Formula; Symmetry; Case; expt.; Method; Result
Ga2AlN3; No. 6; neutral nitrogen vacancy (V_N) (site 4 of 6), 48-atom host supercell; Ga2AlN3 (alloy, P63mc): band gap = 4.09 eV (film, photoluminescence peak); r²SCAN; "calculated max. energy gap near EF 2.222 eV; calculated HOMO-LUMO gap 0.313 eV"
NbS2Br2; No. 12; isolated sheet, 1L; -; LDA; valence band maximum below the vacuum level 5.84 eV
ZrCu2Si2; I4/mmm; (100) surface, 9.3 Å film; -; PBEsol; DOS near EF (about ±0.2 eV) 0.483 states/eV per atom
CsCl-type CoSi; No. 221; substitutional titanium on the cobalt site (Ti_Co), Ti doping level: 25%; -; r2SCAN+rVV10; "DOS near EF (about ±0.4 eV) 0.523 states/eV per atom; electron spin polarization in an energy window around EF -27.60 %; net spin magnetisation per cell 1.691 Bohr magnetons; maximum local spin moment 0.703 Bohr magnetons"